Calculated properties

compound; space group; system; theory; remark; result; experiment
SnInMg₄; P4/mmm; -; PET-MAD-S 1.6 (machine-learned potential); -; bulk modulus K 40 GPa; -
Sr2ZnAl; R3m; -; rev-vdW-DF2; -; formation enthalpy -0.2 eV atom⁻¹; -
scheelite-type YVO4; I41/a; -; HSE06; -; calculated E_g^dir 4.344 eV; YVO4 (I41/amd): band gap = 3.8 eV
SrAgSn3; I4mm; -; PET-OMat-S (machine-learned potential); -; lowest q = 0 optical phonon frequency ν_opt (minus sign if imaginary) 40.31 cm⁻¹; -
ZnAlAsS; R3m; -; PBEsol+D3(BJ); without LO-TO splitting; highest optical phonon frequency at Γ 422 cm⁻¹; -
Au₅AgTi₂; Cmmm; -; HSE06; -; formation enthalpy -0.2 eV atom⁻¹; -
La6MoO12; R-3; -; TM; -; hole effective mass m_h* harmonically averaged over directions 2.833 mₑ; -
CuIrMg₄; I422; pressure: 10 GPa; HISS; -; average volume per atom 16 Å³/atom; -
V3Rh5; Amm2; -; r²SCAN; -; "mass per unit volume 10.32 g cm⁻³; average nearest-neighbor distance ⟨d_NN⟩ 2.616 Å; lattice parameter along the a axis 4.291 Å; b 5.395 Å; cell length c 9.274 Å; mean bond length between the V site and its 12 nearest neighbours 2.666 Å"; a = 4.32, b = 5.42, c = 9.276 Å (on the paper's own axes)
SnRu₂Ti; Fm-3m; at the lattice parameters of ZrRu₂Sn; PBEsol; without LO-TO splitting; highest optical phonon frequency at Γ 193 cm⁻¹; -
SnRhCa; P4/nmm; -; HSE06; -; mean density of states in a window of roughly ±0.2 eV centred on E_F 0.427 states/eV per atom; -
Sn₂Si₃C₄Ge; R3m; pressure: 3 GPa; r2SCAN+SOC; -; mean density of states in a window of roughly ±0.2 eV centred on E_F 0.097 states/eV per atom; -